DFT results

CeCu2GeSi (space group I4mm) was studied in DFT (PBE), where its average volume per atom equals 17 Å³/atom.
Ba<sub>2</sub>SnPbS<sub>4</sub> (space group P2<sub>1</sub>) was studied in PET-OMat-S (machine-learned potential), where its average volume per atom equals 32 Å³/atom.
Within PET-OMat-S+D3(BJ) (machine-learned potential), Sb<sub>2</sub>SeTe<sub>2</sub> (space group R-3m) is found to have an average volume per atom of 30 Å³/atom.
GeSi11 (space group P1) was studied in GFN1-xTB (tight binding), where its average volume per atom equals 22 Å³/atom.
Within PBE+D3, CuAu-type NaBi is found to have an average volume per atom of 28 Å³/atom.
In<sub>4</sub>Al<sub>4</sub>AsP<sub>3</sub>Bi<sub>4</sub> (space group Imm2) was studied in DFT (PBEsol), where its average volume per atom equals 29 Å³/atom.
Within DFT (PBE), Na<sub>2</sub>MoO<sub>4</sub> (sodium molybdate) (space group Fd-3m) is found to have an average volume per atom of 14 Å³/atom. Experiment gives it a volume of 13.50 Å³/atom (298 K, diffraction).
TiN (titanium mononitride) was studied in PET-MAD-S 1.6 (machine-learned potential), where its average volume per atom equals 10 Å³/atom. Measurements on it find a volume of 9.51 Å³/atom (diffraction).
HfTiN<sub>2</sub> (space group P4/nmm) was studied in DFT (PBE), where its average volume per atom equals 11 Å³/atom.
Within PBEsol+D3, Ge<sub>3</sub>SnSi<sub>2</sub>N<sub>8</sub> (space group Pm) is found to have an average volume per atom of 12 Å³/atom.
Ti<sub>3</sub>Cr<sub>2</sub>N<sub>5</sub> (space group C2/m) was studied in DFT (PBEsol), where its average volume per atom equals 9 Å³/atom.
Within DFT (PBE), hcp Cd (space group P63/mmc) is found to have an average volume per atom of 23 Å³/atom. Experiment gives it a volume of 21.59 Å³/atom (diffraction).
Mg<sub>2</sub>CeLa (space group Fm-3m) was studied in DFT (PBEsol), where its average volume per atom equals 28 Å³/atom.
Within rev-vdW-DF2, GeBiSbSe<sub>4</sub> (space group R3m) is found to have an average volume per atom of 27 Å³/atom.
Within PW91, Li<sub>2</sub>AsPSe<sub>4</sub> (space group P1) is found to have an average volume per atom of 22 Å³/atom.
Within PET-MAD-S 1.6+D3(BJ) (machine-learned potential), α-PtO2 (space group P-3m1) is found to have an average volume per atom of 11 Å³/atom.
Within r2SCAN meta-GGA, CsAgF<sub>3</sub> (space group I4/mcm) is found to have an average volume per atom of 17 Å³/atom. Measurements on it find a volume of 17.94 Å³/atom (diffraction).
Within SevenNet-0 (machine-learned potential), PdPt<sub>3</sub>Ge<sub>4</sub> (space group Pm) is found to have an average volume per atom of 17 Å³/atom.
bcc metallic lithium was studied in DFT (PBE), where its average volume per atom equals 20 Å³/atom. In the lab, Li (Im-3m) shows a volume of 21.61 Å³/atom (293 K, diffraction).
Within rigid-ion Morse (force field), Mg3Zn2O5 (space group C2/m) is found to have an average volume per atom of 9 Å³/atom.
Ag<sub>2</sub>P<sub>2</sub>Te<sub>3</sub>S<sub>3</sub> (space group Cm) was studied in PET-OMat-S (machine-learned potential), where its average volume per atom equals 27 Å³/atom.
CsCl-type YCu was studied in r2SCAN meta-GGA, where its average volume per atom equals 21 Å³/atom.
rhombohedral Sb2Te3 (space group R-3m) was studied in PBE+D3(BJ), where its average volume per atom equals 31 Å³/atom. In the lab, it shows a volume of 31.24 Å³/atom (diffraction).
MgZnCd4O6 (space group P3m1) was studied in DFT (PBE), where its average volume per atom equals 15 Å³/atom.